## YSc3O6 [Pmn21]
LAK results
remark: doubtful: it includes the strain energy of another functional's geometry
ΔEf: -3.69 eV/atom

## Pd9TaMg2 [P4/mmm], neutral palladium vacancy defect (site 1 of 4), pure-element reservoirs, 24-atom supercell
PET-OMAD-S (machine-learned potential) results
formation energy E_f: 2.03 eV

## YNi2Al3 [P6/mmm], Si substituting for Al (site 1 of 2), 1 in 18
DFT (r2SCAN) results
substitution energy: 0.01 eV

## Mg2Hf2Ti [I4/mmm]
GAM results
average DOS within approximately ±0.4 eV of the Fermi level: 0.814 states/eV per atom

## PtCo5MoTa [Amm2], tantalum-site zirconium, dopant: Zr, 16.7%
DFT (PBEsol) results
unit-cell edge length a: 4.145 Å
cell length b: 5.261 Å
cell parameter along the c axis: 8.878 Å
average nearest-neighbor distance at the 12-coordinate dopant site: 2.633 Å
change in average atomic volume: 0.469 %

## SiAs2, neutral silicon vacancy defect (site 1 of 2) in a sheet, periodic cell with 48 atoms
HISS results
ionisation energy: 5.40 eV

## Sc6Se5S [C2/m], (010) surface, 17.1 Å thin film
DFT (r2SCAN) results
γ_surf: 0.84 J/m²

## Ge4Si5C3 [P3m1]
DFT (r2SCAN) results
average DOS within approximately ±0.4 eV of the Fermi level: 0.136 states/eV per atom

## AgYSe2 [P-3m1]
HISS results
computed lowest direct bandgap: 2.870 eV
orientationally averaged effective hole mass (harmonic average): 0.342 m0

## Cs5HF4 [I4/m], (110) surface, 6.7 Å thin film
hybrid DFT (HSE06) results
conduction band minimum below the vacuum level: 0.55 eV

## ZnPdBaSb2 [P4/nmm], (110) surface, 4.8 Å thin film
HSE03+SOC results
work function Φ: 3.47 eV

## CuIr4RuW2 [P3m1], (11-20) surface, 5.5 Å thin film
DFT (PBEsol) results
γ_surf: 3.34 J/m²

## B4PAsSb2 [Pmm2], N substituting for As, 1 in 8
hybrid DFT (HSE06) results
remark: doubtful: it includes the strain energy of another functional's geometry
substitution energy: 2.20 eV

## GeSe [R-3m], 2D sheet, 3 monolayers
rVV10 results
remark: doubtful
conduction band minimum below the vacuum level: 3.79 eV
experiment: GeSe (Pnma): electron affinity 4.27 eV (ionisation energy less the band gap)

## FeBaN3 [C2/m], (010) surface, 6.6 Å thin film
DFT (r2SCAN) results
remark: doubtful
total magnetic moment per atom: 0.19 μ_B/atom

## Mo5B2As [I4/mcm]
hybrid DFT (HSE06) results
average DOS within approximately ±0.4 eV of the Fermi level: 0.541 states/eV per atom

## Mo5W7 [Cmmm], neutral tungsten antisite on the molybdenum site (site 3 of 3), supercell size: 24 atoms, chemical potential limit: W-rich
DFT (PBEsol) results
formation energy E_f: -0.01 eV

## Rb2CdF4 [I4/mmm]
PBEsol+D3 results
ΔEf: -2.69 eV/atom

## Co3Al2NiPt4 [Amm2]
hybrid DFT (HSE06) results
total magnetic moment per atom: 0.76 μ_B/atom

## alpha-Ga2O3 [R-3c], Co substituting for Ga, 1 in 16
PBE0 results
computed largest spacing between adjacent energy levels near the Fermi level: 5.426 eV
computed electronic gap between occupied and empty levels: 5.426 eV
experiment: undoped Ga2O3 (α, corundum, R-3c): band gap 5.1 eV

## In2AuBaSi [I4mm], (100) surface, 9.2 Å thin film
DFT (r2SCAN) results
work function Φ: 3.62 eV

## 2H-ScCuO2 [P63/mmc], Fe substituting for Cu, 1 in 8
hybrid DFT (HSE06) results
remark: doubtful: the run may have ended in a false, metastable or unconverged electronic or spin state
computed largest spacing between adjacent energy levels near the Fermi level: 1.021 eV
computed electronic gap between occupied and empty levels: 0.000 eV
experiment: undoped ScCuO2 (phase not stated): optical gap 3.3 eV

## 2H-Ag, (10-11) surface, 6.6 Å thin film
DFT (r2SCAN) results
average DOS within approximately ±0.2 eV of the Fermi level: 0.291 states/eV per atom

## W9NbTa2 [Immm]
PET-MAD-S 1.6 (machine-learned potential) results
shear modulus (VRH average): 105.4 GPa
Young's modulus (Voigt–Reuss–Hill average): 270.6 GPa
highest Gamma-point phonon wavenumber of the calculated cell: 221.4 cm-1
Poisson's ratio (Voigt–Reuss–Hill average): 0.283
polycrystalline longitudinal elastic wave velocity vl: 4.426 km s⁻¹
polycrystalline transverse sound velocity: 2.433 km s⁻¹

## Ca3SiO4Br2 [P-1], (010) surface, 14.6 Å thin film
GAM results
conduction band minimum below the vacuum level: 1.90 eV

## CdCu2Yb5 [I4/mcm]
DFT (r2SCAN) results
remark: doubtful: the average over energy may be far from the value at the Fermi level itself, and can even change the other way
average DOS within approximately ±0.4 eV of the Fermi level: 6.371 states/eV per atom

## GeSi5 [P-6m2], neutral silicon vacancy defect (site 5 of 5), supercell size: 48 atoms, chemical potential limit: Si-rich
WC results
remark: doubtful: it includes the strain energy of another functional's geometry
formation energy E_f: 2.64 eV

## Ti2NbCN2 [I4mm], (110) surface, 4.3 Å film
HSE12+SOC results
computed band gap Eg: 0.00 eV

## Al3GaIn2Sb6 [P3m1], neutral indium vacancy defect (site 1 of 2), periodic cell with 36 atoms
DFT (r2SCAN) results
remark: doubtful: the moment doesn't fit the electron count, so bands are partly filled on this k-mesh
computed electronic gap between occupied and empty levels: 0.000 eV

## TiSe2 [R-3m], 2D sheet, 1L nanosheet
HISS+SOC results
remark: doubtful
conduction band minimum below the vacuum level: 5.16 eV

## Cd2Zn3S3Se2 [Imm2]
Stillinger-Weber (force field) results
bulk elastic modulus: 69 GPa

## Mn3Ba2As2O2 [I4/mmm], (100) surface, 7.8 Å thin film
hybrid DFT (HSE06) results
remark: not the ground state
total magnetic moment per atom: 1.48 μ_B/atom